MgInGaS$_4$ (I$\bar{4}$) | DFT-r2SCAN | band gap pressure coefficient 44.1 meV/GPa | calculated volume deformation potential of the band gap a$_V$ -1.70 eV | calculated direct-gap volume deformation potential a$_V$ -1.70 eV | K 38.5 GPa
Ba$_2$Cd(HPO$_4$)$_2$(H$_2$PO$_4$)$_2$ (P2$_1$/c) | DFT-r2SCAN | band gap pressure coefficient 98.9 meV/GPa | calculated volume deformation potential of the band gap a$_V$ -5.61 eV | calculated direct-gap volume deformation potential a$_V$ -5.61 eV | K 56.7 GPa
TlNdS$_2$ (R$\bar{3}$m) | r2SCAN+rVV10 (remark: 4f levels left out) | band gap pressure coefficient -107 meV/GPa | calculated volume deformation potential of the band gap a$_V$ 5.22 eV | calculated direct-gap volume deformation potential a$_V$ 4.79 eV | K 48.8 GPa
ordered K$_{0.5}$Na$_{0.5}$PbCl$_3$ (R3) | r2SCAN+rVV10 | band gap pressure coefficient 77.4 meV/GPa | calculated volume deformation potential of the band gap a$_V$ -1.77 eV | calculated direct-gap volume deformation potential a$_V$ -3.06 eV | K 22.8 GPa
Ba$_3$SrRhO$_6$ (R$\bar{3}$c) | DFT-r2SCAN | band gap pressure coefficient -11.2 meV/GPa | calculated volume deformation potential of the band gap a$_V$ 1.08 eV | calculated direct-gap volume deformation potential a$_V$ 1.08 eV | normalized volume derivative of the magnetic moment, (V/M)(dM/dV) 0.16 | K 95.9 GPa
RbLiZn$_2$O$_3$ (P4$_2$/mnm) | DFT-r2SCAN | band gap pressure coefficient 41.6 meV/GPa | calculated volume deformation potential of the band gap a$_V$ -3.42 eV | calculated direct-gap volume deformation potential a$_V$ -3.42 eV | K 82.2 GPa
CsSmMnSe$_3$ (Cmcm) | r2SCAN+rVV10 (remark: 4f levels left out; 4f moments left out) | band gap pressure coefficient -43.2 meV/GPa | calculated volume deformation potential of the band gap a$_V$ 1.10 eV | calculated direct-gap volume deformation potential a$_V$ 1.12 eV | normalized volume derivative of the magnetic moment, (V/M)(dM/dV) 0.05 | K 25.5 GPa
YIrF$_7$ (P2$_1$/c) | DFT-r2SCAN | band gap pressure coefficient -6.9 meV/GPa | calculated volume deformation potential of the band gap a$_V$ 0.38 eV | calculated direct-gap volume deformation potential a$_V$ 0.33 eV | normalized volume derivative of the magnetic moment, (V/M)(dM/dV) 0.04 | K 54.1 GPa
BaIn$_2$Se$_4$ (I422) | r2SCAN+rVV10 | band gap pressure coefficient -41.9 meV/GPa | calculated volume deformation potential of the band gap a$_V$ 1.25 eV | calculated direct-gap volume deformation potential a$_V$ -0.89 eV | K 29.8 GPa
CuPt-ordered In$_{0.5}$Ga$_{0.5}$P (R3m) | DFT-r2SCAN | band gap pressure coefficient 65.5 meV/GPa | calculated volume deformation potential of the band gap a$_V$ -4.94 eV | calculated direct-gap volume deformation potential a$_V$ -4.94 eV | K 75.4 GPa; vs expt.: In0.5Ga0.5P (alloy, F-43m): pressure slope of the gap = 84 meV/GPa
Sr3Ni2O6 (R-3c) | r2SCAN+U | band gap pressure coefficient 1.7 meV/GPa | calculated volume deformation potential of the band gap a$_V$ -0.21 eV | normalized volume derivative of the magnetic moment, (V/M)(dM/dV) 0.10 | K 128 GPa
LiAlI$_4$ (lithium tetraiodoaluminate) (I$\bar{4}$) | r2SCAN+rVV10 | band gap pressure coefficient -178 meV/GPa | calculated volume deformation potential of the band gap a$_V$ 1.69 eV | calculated direct-gap volume deformation potential a$_V$ 1.29 eV | K 9.5 GPa
C3H14Cl5N (Cc) | r2SCAN+rVV10 | band gap pressure coefficient 55.1 meV/GPa | calculated volume deformation potential of the band gap a$_V$ -0.51 eV | K 9.2 GPa
Ba$_3$FeO$_5$ (Pnma) | r2SCAN+U | band gap pressure coefficient -32.7 meV/GPa | calculated volume deformation potential of the band gap a$_V$ 2.13 eV | calculated direct-gap volume deformation potential a$_V$ 1.98 eV | normalized volume derivative of the magnetic moment, (V/M)(dM/dV) 0.04 | K 65.0 GPa
SrCeV2O8 (I-4m2) | DFT-r2SCAN | band gap pressure coefficient 44.7 meV/GPa | calculated volume deformation potential of the band gap a$_V$ -4.93 eV | calculated direct-gap volume deformation potential a$_V$ -5.44 eV | K 110 GPa
EuNbO4 (C2/c) | DFT-r2SCAN | band gap pressure coefficient 18.3 meV/GPa | calculated volume deformation potential of the band gap a$_V$ -2.44 eV | normalized volume derivative of the magnetic moment, (V/M)(dM/dV) 0.11 | K 133 GPa
ordered GeTe$_{0.5}$Se$_{0.5}$ (Pmc2$_1$) | r2SCAN+rVV10 | band gap pressure coefficient 5.1 meV/GPa | calculated volume deformation potential of the band gap a$_V$ -0.16 eV | K 30.9 GPa; vs expt.: GeTe0.5Se0.5 (alloy, R3m): bulk modulus = 43 GPa (synchrotron powder XRD in a diamond anvil cell)
ordered CuBSe$_{0.5}$S$_{1.5}$ (C2) | DFT-r2SCAN | band gap pressure coefficient -15.7 meV/GPa | calculated volume deformation potential of the band gap a$_V$ 1.81 eV | calculated direct-gap volume deformation potential a$_V$ 1.81 eV | K 116 GPa
SnCl$_4$ (tin tetrachloride) (P2$_1$/c) | r2SCAN+rVV10 | band gap pressure coefficient -205 meV/GPa | calculated volume deformation potential of the band gap a$_V$ 1.72 eV | calculated direct-gap volume deformation potential a$_V$ 1.72 eV | K 8.4 GPa
PbFe3(PO4)(SO4)(OH)6 (R3m) | r2SCAN+U | band gap pressure coefficient -17.1 meV/GPa | calculated volume deformation potential of the band gap a$_V$ 1.23 eV | calculated direct-gap volume deformation potential a$_V$ 1.23 eV | normalized volume derivative of the magnetic moment, (V/M)(dM/dV) 0.05 | K 71.7 GPa
MgCo2O4 (Fd-3m) | r2SCAN+U | band gap pressure coefficient 6.8 meV/GPa | calculated volume deformation potential of the band gap a$_V$ -1.47 eV | calculated direct-gap volume deformation potential a$_V$ -1.29 eV | K 215 GPa
Tutton salt Tl$_2$Mn(SO$_4$)$_2$·6H$_2$O | r2SCAN+U+rVV10 | band gap pressure coefficient -18.9 meV/GPa | calculated volume deformation potential of the band gap a$_V$ 0.56 eV | calculated direct-gap volume deformation potential a$_V$ 0.46 eV | normalized volume derivative of the magnetic moment, (V/M)(dM/dV) 0.00 | K 29.8 GPa
Y$_3$ZrO$_6$ (R$\bar{3}$) | DFT-r2SCAN | band gap pressure coefficient -5.0 meV/GPa | calculated volume deformation potential of the band gap a$_V$ 0.76 eV | calculated direct-gap volume deformation potential a$_V$ -0.19 eV | K 153 GPa
C$_6$H$_{16}$Cl$_6$N$_4$O$_4$Re (P$\bar{1}$) | r2SCAN+rVV10 | band gap pressure coefficient -36.9 meV/GPa | calculated volume deformation potential of the band gap a$_V$ 0.63 eV | calculated direct-gap volume deformation potential a$_V$ -1.56 eV | normalized volume derivative of the magnetic moment, (V/M)(dM/dV) 0.02 | K 17.2 GPa
Sc$_2$CrHfS$_6$ (R3) | DFT-r2SCAN | band gap pressure coefficient -37.5 meV/GPa | calculated volume deformation potential of the band gap a$_V$ 3.04 eV | calculated direct-gap volume deformation potential a$_V$ 3.08 eV | normalized volume derivative of the magnetic moment, (V/M)(dM/dV) 0.40 | K 81.0 GPa
NaGdS$_2$ (sodium gadolinium sulfide) (R$\bar{3}$m) | DFT-r2SCAN | band gap pressure coefficient -45.1 meV/GPa | calculated volume deformation potential of the band gap a$_V$ 2.08 eV | calculated direct-gap volume deformation potential a$_V$ 2.08 eV | normalized volume derivative of the magnetic moment, (V/M)(dM/dV) 0.01 | K 46.1 GPa
Cd$_4$Be$_3$Si$_3$O$_{12}$Te (P$\bar{4}$3n) | DFT-r2SCAN | band gap pressure coefficient 44.6 meV/GPa | calculated volume deformation potential of the band gap a$_V$ -5.41 eV | calculated direct-gap volume deformation potential a$_V$ -5.51 eV | K 121 GPa
NaCuPO$_4$ (P2$_1$/c) | DFT-r2SCAN | band gap pressure coefficient -17.3 meV/GPa | calculated volume deformation potential of the band gap a$_V$ 1.43 eV | calculated direct-gap volume deformation potential a$_V$ 1.42 eV | normalized volume derivative of the magnetic moment, (V/M)(dM/dV) 0.06 | K 82.7 GPa
CaAgAlF$_6$ (P$\bar{3}$1c) | DFT-r2SCAN | band gap pressure coefficient 7.8 meV/GPa | calculated volume deformation potential of the band gap a$_V$ -0.51 eV | calculated direct-gap volume deformation potential a$_V$ -0.51 eV | K 65.5 GPa
K$_2$SrNi(NO$_2$)$_6$ (Fm$\bar{3}$) | r2SCAN+U | band gap pressure coefficient -76.3 meV/GPa | calculated volume deformation potential of the band gap a$_V$ 2.90 eV | calculated direct-gap volume deformation potential a$_V$ 2.76 eV | normalized volume derivative of the magnetic moment, (V/M)(dM/dV) -0.09 | K 38.1 GPa
In(SeO$_3$)F (P$\bar{1}$) | DFT-r2SCAN | band gap pressure coefficient 86.7 meV/GPa | calculated volume deformation potential of the band gap a$_V$ -3.95 eV | calculated direct-gap volume deformation potential a$_V$ -2.65 eV | K 45.6 GPa
C$_8$H$_5$FO$_4$ (P2$_1$/m) | r2SCAN+rVV10 | band gap pressure coefficient -177 meV/GPa | calculated volume deformation potential of the band gap a$_V$ 2.11 eV | calculated direct-gap volume deformation potential a$_V$ 2.16 eV | K 11.9 GPa